Computed values

Calculations on orthorhombic Ta4Pd (Fmmm) with r2SCAN yield an average volume per atom of 17.3 Å3/atom.

In experiments on Cd2SnO4 (Pbam), the volume is 12.51 Å³/atom (diffraction). Calculations on Cd2SnO4 (C2/m) with r2SCAN yield an average volume per atom of 13.3 Å3/atom.

Calculations on orthorhombic calcium dioxide (CaO2) (Pna21) with r2SCAN yield an average volume per atom of 12.5 Å3/atom.

With HSE12s, we obtain for tetragonal La4PSeS2 (I-4m2) an average volume per atom of 26.5 Å3/atom.

Calculations on monoclinic ordered Mg0.5Cd0.5HfTiO5 (Cm) with PBEsol yield an average volume per atom of 12.7 Å3/atom.

Calculations on CeCoIrB2C (F222) with PBEsol yield an average volume per atom of 11.6 Å3/atom.

With PET-OMat-S (machine-learned potential), we obtain for Tm2Pd2In (P4/mbm) an average volume per atom of 21.6 Å3/atom.

With PBEsol, we obtain for Pt3Ag5 (P4/mmm) an average volume per atom of 15.9 Å3/atom.